Q: What does r2SCAN+rVV10//rev-vdW-DF2 give for a (010)-oriented surface of iridium monosilicide (IrSi) (space group Pnma) (axes: 5.6 × 3.3 × 6.3 Å) (remark: not checked against measurements)?
A: The work function is 5.0 eV.
Experiment gives IrSi (Pnma) a work function of 5.08 eV (photoemission in UHV).

Q: What does r²SCAN give for an extra Cu atom in amorphous SiO2 (charge -1, mean over cells' lowest sites) (remark: a learned potential made the glass)?
A: The atoms-in-molecules (AIM) charge on Cu is 0.12 e and the N↑ − N↓ is 0 μB.

Q: What does r2SCAN+rVV10 give for a shorted capacitor of wurtzite Al0.67Sc0.33N (0001) between Ti-ended TiN(111) electrodes (8 cation planes thick, ordered alloy with zigzag chains of the rarer cation, at +2% biaxial strain, rock-salt TiN strained to fit the film, abrupt single-domain model) (remark: not checked against measurements)?
A: The fraction of the bulk out-of-plane polarization retained at the center of the film is 110 %.

Task: estimate the optB88-vdW//rev-vdW-DF2 result for the reaction CHCCC* → CCC* + CH* on Al-terminated θ-CuAl2(001) (remark: the same calculation in rev-vdW-DF2 missed its lab check; the surface itself rearranges).
Answer: ETS − EIS, with the adsorbed reactant as initial state 1.60 eV

Task: estimate the PBEsol (partly with r2SCAN force constants) + T-matrix and Boltzmann transport result for Zr replacing C in 4H-silicon carbide (polytype 4H, site C(k), defect charge +1, unpaired electrons: 1, Zr off-site after relaxation, defect density 1e20 cm^-3, scattering by free carriers excluded) (remark: the same calculation in r2SCAN missed its lab check on dopants that give free carriers; the defect's scattering is probably a little low; leaves out scattering by the defect's spin or reorientation; from a small supercell, whose images affect the defect strongly).
Answer: mean phonon relaxation rate due to defect scattering at 2 THz 1.4 ns⁻¹, mean phonon relaxation rate due to defect scattering at 3 THz 13 ns⁻¹, mean phonon relaxation rate due to defect scattering at 4 THz 280 ns⁻¹, mean phonon relaxation rate due to defect scattering at 6 THz 200 ns⁻¹, mean phonon relaxation rate due to defect scattering at 8 THz 230 ns⁻¹ and mean phonon relaxation rate due to defect scattering at 12 THz 250 ns⁻¹

Task: estimate the HSE06 on r2SCAN geometries result for an O atom (bonded to 4 In; 3.97 Å from the defect) at interstitial H (charge -1; as H on metal; nearest metals In at 1.9 Å, In at 2.0 Å, In at 2.9 Å, In at 3.1 Å and In at 3.1 Å) in am-In2O3 (remark: such values missed their lab check; a learned potential made the glass; usually not the lowest form at this charge).
Answer: ¹⁷O quadrupole coupling constant (C_Q) -1.77 MHz

Q: What does RPBE//rev-vdW-DF2 give for the elementary step SiBr2N(CH3)2* → SiBrN(CH3)2* + Br* on Si-terminated MoSi2(10-11) (hexagonal phase)?
A: The ETS − EIS, with the adsorbed reactant as initial state is 0.18 eV.

Task: estimate the LAK on r2SCAN geometries result for an O atom (bonded to 1 In, 2 Ga and 1 Zn; 3.63 Å from the defect) at interstitial H (charge -1; as a hydroxyl; nearest metals Zn at 2.4 Å, Zn at 2.4 Å, In at 2.7 Å, In at 2.7 Å and Ga at 2.7 Å) in amorphous phase of In-Ga-Zn-O with 5:1:3 cation stoichiometry (remark: such values missed their lab check; a learned potential made the glass; it may ionize in a larger cell; metals trap two of the electrons, and in HSE06 such forms are almost never as stable as charge +1).
Answer: ¹⁷O quadrupole coupling constant (C_Q) 3.03 MHz

Task: estimate the r²SCAN result for the O atom (of those within 4 Å) whose 1s level changes most at an O vacancy (charge 0) in amorphous Ga-Zn mixed oxide with a molar Ga-to-Zn ratio of 1:2 (remark: such values missed their lab check; a learned potential made the glass; some sites include a lasting rearrangement of the glass).
Answer: 7-site mean of the magnitude of C_Q = eQV_zz/h for O-17 3.92 MHz, smallest absolute ¹⁷O NQCC (C_Q) of 7 oxygen sites 2.65 MHz, 7-site maximum of the magnitude of C_Q = eQV_zz/h for O-17 5.68 MHz and 1σ scatter of absolute ¹⁷O C_Q values over 7 sites 1.05 MHz

Q: What does r2SCAN+rVV10 give for hexafluoroacetylacetone (enol) adsorbed on amorphous HfO2 with 6.7 OH per nm² (molecularly adsorbed at 0.84 per nm²) (remark: not checked against measurements; one small patch, and a learned potential made the glass; at best metastable, as a reacted form is lower in r2SCAN+rVV10; a bond of the surface opens)?
A: The E_ads (negative for stable adsorption) is -1.44 eV.

Task: estimate the harmonic transition-state theory on r2SCAN+rVV10//rev-vdW-DF2 result for SiF2* dissociation to SiF* and F* on NiSi(010) with mixed Ni/Si termination (indexed with b < a < c) (remark: the same calculation in rev-vdW-DF2 missed its lab check on barriers).
Answer: lg(k_fwd/s⁻¹) at 200 °C 9.6, lg(k_fwd/s⁻¹) at 300 °C 10.1, lg(k_fwd/s⁻¹) at 400 °C 10.4, log10 of the backward rate constant in site⁻¹ s⁻¹ at 300 °C and unit coverages 6.4 and log10 of the reaction probability per gas-surface collision at 300 °C 0.0

Q: What does ωB97M-V//ωB97X-D3(BJ) give for gaseous TiCl4(OH2) (name: aquatetrachlorotitanium)?
A: The contribution of chlorine 3p atomic orbitals to the molecular orbital that loses an electron on vertical ionization is 99 % and the RMS radius of the orbital vacated by vertical ionization is 2.1 Å.